Computed values

formula, space group, case, lab value, theory, remark, result
hexagonal Mg2Ga, "P-62c, hexagonal", -, -, HSE06, -, density of states within about 0.4 eV of the Fermi level 0.272 states/eV per atom
monoclinic InAsS2, "C2/m, monoclinic", -, -, PET-OMat-S (machine-learned potential), -, volume 26 Å³/atom
MgZnLa2Al2, Immm, -, -, PET-MAD-S 1.6 (machine-learned potential), -, lowest optical phonon at the zone centre (negative if imaginary) 72.70 cm⁻¹
orthorhombic RbAg3I6, "Cmmm, orthorhombic", -, -, MS-PBEl, -, density of states within about 0.2 eV of the Fermi level 0.333 states/eV per atom
monoclinic SrPdAl2, "P2_1/m, monoclinic", -, -, PET-OMat-S (machine-learned potential), -, bulk modulus 55 GPa
CdI3, C2, -, -, r²SCAN, -, volume 45 Å³/atom
hexagonal Fe2AsTe, "P6_3/mmc, hexagonal", -, -, PBEsol+SOC, -, "density of states within about 0.2 eV of the Fermi level 1.040 states/eV per atom; largest spin moment on one atom 1.045 μB; largest orbital moment on one atom, in size 0.027 μB"
spinel ZnGa2O4, -, -, -, TASK, -, hole mass (harmonic mean over directions) 1.577 m_e
monoclinic ordered KBr0.8I0.2, "C2/m, monoclinic", -, -, r²SCAN, -, density 2.826 g/cm³; mean distance to the nearest neighbour 3.305 Å; lattice constant a 15.72 Å; lattice constant b 4.742 Å; lattice constant c 11.62 Å; β of the conventional cell 119.5 °
monoclinic C2H8MnN2O4Te2, "P2_1/c, monoclinic", at 8 GPa, -, HSE06, -, calculated band gap 2.5 eV
C23H25NO4, P-1, at 2 GPa, -, rVV10, doubtful: the cell isn't fully relaxed; without LO-TO splitting, highest zone-center phonon frequency 3175 cm-1
hexagonal CsTaBr3, "P6_3/mmc, hexagonal", -, -, mBEEF, "doubtful: the k-mesh, or the interpolation on it, may be too coarse", density of states within about 0.2 eV of the Fermi level 0.339 states/eV per atom
monoclinic Pb3Be3S2Se4, "Cm, monoclinic", +0.75% uniaxial strain along [010], -, r²SCAN, -, lattice constant a 15.19 Å; lattice constant b 3.869 Å; lattice constant c 10.32 Å; density 5.636 g/cm³; mean distance to the nearest neighbour 2.338 Å; shortest distance from Pb to its first shell of neighbours 2.690 Å
GeBr2, P-3m1, -, -, vdW-DF-C09, -, shear modulus (Hill average) 11.90 GPa; Young's modulus (Hill average) 30.40 GPa; elastic constant C11 47.80 GPa; elastic constant C12 14.65 GPa; elastic constant C13 13.79 GPa
tetragonal urea (CH4N2O), -, -, "refractive index 1.484 (at 589 nm, in the basal plane, mineralogical optical data)", HSE06+BSE, -, binding energy of the lowest direct exciton 2.402 eV; energy of the lowest bright exciton 5.435 eV; refractive index at 589 nm with excitons 1.657
monoclinic ScOCl, "C2/m, monoclinic", -, -, HSE06+D3(BJ), -, calculated band gap 5.7 eV